Q: What does r2SCAN meta-GGA give for Sr<sub>2</sub>Au<sub>6</sub>In (Fm-3m) (at 1 GPa)?
A: The computed bandgap is 0.00 eV.

Task: estimate the HSE06 hybrid DFT result for Ti2TlN (R3m, No. 160).
Answer: computed bandgap 0.00 eV

Task: estimate the M06-SX result for sulfur (P4<sub>2</sub>/mnm) (at 4 GPa).
Answer: computed bandgap 0.00 eV
In experiments on S (Fddd) at ambient pressure, the band gap is 2.65 eV (298 K).

Task: estimate the BEEF-vdW result for Au<sub>6</sub>In<sub>2</sub>Sn (C2/m).
Answer: computed bandgap 0.00 eV

Task: estimate the HSE06+D3 result for C<sub>5</sub>H<sub>6</sub>N<sub>4</sub>O (P2<sub>1</sub>).
Answer: computed bandgap 3.38 eV

Q: What does sX-LDA give for Rb2BaZn2S4 (P-1)?
A: The computed bandgap is 2.51 eV.

Q: What does DFT (PBEsol) give for CeAu2Sn2 (I4/mmm, No. 139)?
A: The computed bandgap is 0.00 eV.

Task: estimate the HSE06 hybrid DFT result for lanthanum cobaltite (P4/mbm).
Answer: computed bandgap 2.37 eV
Measurements on LaCoO3 (rhombohedral distorted perovskite, R-3c) find a band gap of 0.6 eV.

Task: estimate the BLYP result for B3 magnesium telluride.
Answer: computed bandgap 2.25 eV
Measurements on it find a band gap of 3.5 eV (quoted in the Experimental column of Table 1).

Q: What does r2SCAN meta-GGA give for ordered Ga<sub>0.4</sub>Al<sub>0.6</sub>P (Cm)?
A: The computed bandgap is 1.91 eV.

Task: estimate the DD-RSH-CAM result for C<sub>14</sub>H<sub>4</sub>Br<sub>6</sub>N<sub>4</sub> (P-1).
Answer: computed bandgap 4.33 eV

Q: What does MS-B86bl give for TiGa7 (Fm-3m) (-1% biaxial strain in the (001) plane)?
A: The computed bandgap is 0.00 eV.

Task: estimate the DFT-LDA result for Y<sub>2</sub>MnZrS<sub>6</sub> (R3) (spins 120° spiral).
Answer: computed bandgap 0.70 eV

Task: estimate the HISS result for Ti3Sn (Cmcm) (at 4 GPa).
Answer: computed bandgap 0.00 eV

Task: estimate the GAM result for tetragonal triuranium silicide (+1.2% biaxial strain in the (100) plane).
Answer: computed bandgap 0.00 eV
Experimentally, unstrained U3Si (I4/mcm) has a band gap of 0 eV (metallic, no gap).

Task: estimate the HSE06 hybrid DFT result for wurtzite-derived Zn<sub>2</sub>PN<sub>3</sub> (+1% biaxial strain in the (001) plane).
Answer: computed bandgap 4.08 eV
Experimentally, Zn2PN3 (Cmc21) has an optical gap of 3.7 eV (at an unstated temperature, by diffuse reflectance spectroscopy, on a powder).

Task: estimate the DFT (PBEsol) result for FePdNi (Ama2).
Answer: computed bandgap 0.00 eV

Task: estimate the HSE06+D3(BJ) result for ordered Ga<sub>0.875</sub>Al<sub>0.125</sub>Te<sub>0.25</sub>Se<sub>0.75</sub> (P3m1) (-1% uniaxial strain along [1-100]).
Answer: computed bandgap 1.48 eV

Task: estimate the DFT (PBEsol) result for Hf<sub>2</sub>Ir<sub>3</sub>Ni<sub>4</sub> (C2/m) (on the lattice of Hf2Co3Ni4).
Answer: computed bandgap 0.00 eV

Task: estimate the sX-LDA result for Cs<sub>2</sub>H<sub>2</sub>Te (C2/c).
Answer: computed bandgap 2.93 eV

Q: What does HSE06 hybrid DFT give for SrBiO<sub>3</sub> (P2<sub>1</sub>/c) (+3% biaxial strain in the (010) plane)?
A: The computed bandgap is 1.17 eV.

Q: What does HSE06 hybrid DFT give for Ti<sub>2</sub>ZrSnS<sub>8</sub> (P2/m)?
A: The computed bandgap is 0.93 eV.

Q: What does HSE06 hybrid DFT give for Ba5Si (P4/mmm)?
A: The computed bandgap is 0.00 eV.

Task: estimate the HSE06 hybrid DFT result for BaAg<sub>2</sub>SnSe<sub>3</sub>Te (P1) (-3% biaxial strain in the (001) plane).
Answer: computed bandgap 0.98 eV

Q: What does DFT-LDA give for CePdSi (P6<sub>3</sub>/mmc)?
A: The computed bandgap is 0.00 eV.

Task: estimate the HSE06 hybrid DFT result for ZnAg (Fd-3m).
Answer: computed bandgap 0.00 eV
As measured, ZnAg (phase not stated) has a band gap of 0 eV (metallic, no gap).

Task: estimate the WC result for YbFCl (P4/nmm).
Answer: computed bandgap 0.48 eV

Task: estimate the GW (G₀W₀@HSE06) result for Al<sub>3</sub>SbO<sub>7</sub> (R3m) (on the lattice of Al3PO7).
Answer: computed bandgap 4.65 eV

Task: estimate the AM05 result for antiperovskite Sc3InN (Pm-3m).
Answer: computed bandgap 0.00 eV

Q: What does MS-PBEl give for Mn<sub>2</sub>PdAl<sub>3</sub> (P4/mmm) (spins alternating (100) planes)?
A: The computed bandgap is 0.00 eV.

Q: What does HSE06 hybrid DFT give for Pt2B (Pnnm)?
A: The computed bandgap is 0.00 eV.

Q: What does PBE0 give for layered perovskite Ca<sub>3</sub>Ti<sub>2</sub>O<sub>7</sub> (+1.5% biaxial strain in the (001) plane)?
A: The computed bandgap is 4.71 eV.
Experimentally, unstrained Ca3Ti2O7 (Cmc21) has a band gap of 3.94 eV (single crystal, 300 K, optical absorption).